Calculations on Fe$_{7}$Ni [#12] with EAM (force field) (remark: without LO-TO splitting) yield a highest Γ-point phonon frequency of 374 1/cm.
Calculations on AgAuTe$_{4}$ [#13] (uniaxial strain ε = +0.75% along [010]) with DFT-r2SCAN (remark: without LO-TO splitting) yield a highest Γ-point phonon frequency of 170 1/cm. As measured, unstrained AgAuTe4 (P2/c) has a highest zone-centre phonon of 158 cm⁻¹ (300 K, polarized Raman).
With DFT-r2SCAN, we obtain for Al$_{2}$NP [#156] (remark: without LO-TO splitting) a highest Γ-point phonon frequency of 664 1/cm.
With PET-MAD-S 1.6 (machine-learned potential), we obtain for MgCu3S3Se [Pm] (remark: without LO-TO splitting) a highest Γ-point phonon frequency of 370 1/cm.